DFT results

ordered Sc0.5In0.25Al0.25N (C2/m, no. 12) | optB88-vdW | calculated smallest direct gap: 1.844 eV
ordered MgSe0.5Te0.5 (I-42d, no. 122), pressure: 6 GPa | DFT (r2SCAN) | calculated smallest direct gap: 3.197 eV
Li4NCl (R-3m), +0.5% biaxial strain in the (0001) plane | PBE0@PBE | calculated smallest direct gap: 3.774 eV
Rb3KI4 (Cmmm), -1% biaxial strain in the (001) plane | WC | calculated smallest direct gap: 3.989 eV
Br6CuHfLi (R3, no. 146) | DD-PBE0 | calculated smallest direct gap: 4.200 eV
Al2BAs3 (I-4m2), at 4 GPa | r²SCANh | calculated smallest direct gap: 1.724 eV
ordered AuAlSe0.5S1.5 (C2, no. 5), using the Ag2Al2SeS3 cell parameters | DFT (r2SCAN) | calculated smallest direct gap: 2.628 eV
InGaSTe (Pm), +2% biaxial strain in the (001) plane, other dimensions held | hybrid DFT (HSE06) | calculated smallest direct gap: 1.780 eV
ordered LiSrP0.5As0.5 (P-6m2, no. 187), using the Li2Ba2PAs cell parameters | CAM-B3LYP | calculated smallest direct gap: 3.966 eV
strontium disulfide (C2/c, no. 15), using the SrSe2 cell parameters | DFT-PBEsol | calculated smallest direct gap: 1.463 eV
ordered In0.4Al0.6P (R3m, no. 160) | hybrid DFT (HSE06) | calculated smallest direct gap: 2.596 eV
ordered In0.2Ga0.8P0.2As0.8 (R3m, no. 160) | HSEsol | calculated smallest direct gap: 0.936 eV | hole mass (harmonic mean over directions): 0.179 m_e
PbSi4O9 (C2) | DSH | calculated smallest direct gap: 6.515 eV
AlCNSi (P3m1, no. 156) | evGW0@r²SCAN | calculated smallest direct gap: 6.025 eV
InGaS2 (P21/m), +1.6% biaxial strain in the (010) plane | hybrid DFT (HSE06) | calculated smallest direct gap: 2.036 eV | energy relative to the unstrained cell: 1.372 meV/atom | mean in-plane stress, positive in tension: 0.442 GPa
ordered ZnS0.25Se0.75 (Cm, no. 8) | B1WC | calculated smallest direct gap: 2.375 eV
beta-cristobalite silica (I-42d, no. 122), biaxially strained by +1.6% in the (001) plane | hybrid DFT (HSE06) | calculated smallest direct gap: 7.484 eV | energy relative to the unstrained cell: 0.735 meV/atom | mean in-plane stress, positive in tension: 0.889 GPa [measured: unstrained SiO2 (P42/mnm): optical gap 8.75 eV (single crystal, 290 K, optical absorption threshold)]
F6SrZn2 (P-31m, no. 162), [1-100] axis strained by +2%, remaining dimensions unchanged | hybrid DFT (HSE06) | calculated smallest direct gap: 7.272 eV
ordered Na0.5Li0.5TaS2 (P-3m1, no. 164), biaxially strained by -1% in the (0001) plane | hybrid DFT (HSE06) | calculated smallest direct gap: 2.071 eV | energy relative to the unstrained cell: 2.538 meV/atom | mean in-plane stress, positive in tension: -2.499 GPa
barium trisulfide (Aea2, no. 41), under uniaxial strain of -2.4% in the [010] direction | hybrid DFT (HSE06) | calculated smallest direct gap: 2.204 eV [measured: BaS3 (P-421m): optical gap 2.6 eV (give or take 0.1, at room temperature, from a Tauc plot of transmittance, on a polycrystalline film)]
Li2MgSe4Zr (P2/m, no. 10) | DFT-PBEsol | calculated smallest direct gap: 0.439 eV
otavite (cadmium carbonate) (R-3c, no. 167) | hybrid DFT (HSE06) | calculated smallest direct gap: 5.323 eV
InGa5Al2P8 (R3m) | hybrid DFT (HSE06) | calculated smallest direct gap: 2.029 eV
BrH3S (R3m, no. 160), under uniaxial strain of +3% in the [1-100] direction | BEEF-vdW (remark: doubtful: it relaxed to a cell whose proportions differ from the given one's by over 8%) | calculated smallest direct gap: 4.427 eV
CsAuZnTe2 (Cmme) | hybrid DFT (HSE06) | calculated smallest direct gap: 2.736 eV
RbKCu2Se2 (P-3m1) | DFT (r2SCAN) | calculated smallest direct gap: 0.569 eV
stannite copper cadmium tin selenide (I-42m, no. 121), biaxially strained by -2.4% in the (100) plane | TPSSh | calculated smallest direct gap: 0.311 eV [measured: unstrained Cu2CdSnSe4 (stannite, I-42m): band gap 0.9 eV (298 K)]
Cs3ClBr2 (P-3m1) | DFT (LDA) | calculated smallest direct gap: 4.484 eV
lithium tellurite (P321, no. 150) | AM05 | calculated smallest direct gap: 3.246 eV
Au2MgS4Si (Pmn21, no. 31) | hybrid DFT (HSE06) | calculated smallest direct gap: 2.805 eV
γ-Ge3N4 (Fd-3m), +2% uniaxial strain along [001], other dimensions held | GW (G0W0@HSE06) | calculated smallest direct gap: 3.454 eV
Ag2GeMoN4 (I-4, no. 82), using the Na2GeMoN4 cell parameters | DFT-PBEsol | calculated smallest direct gap: 0.939 eV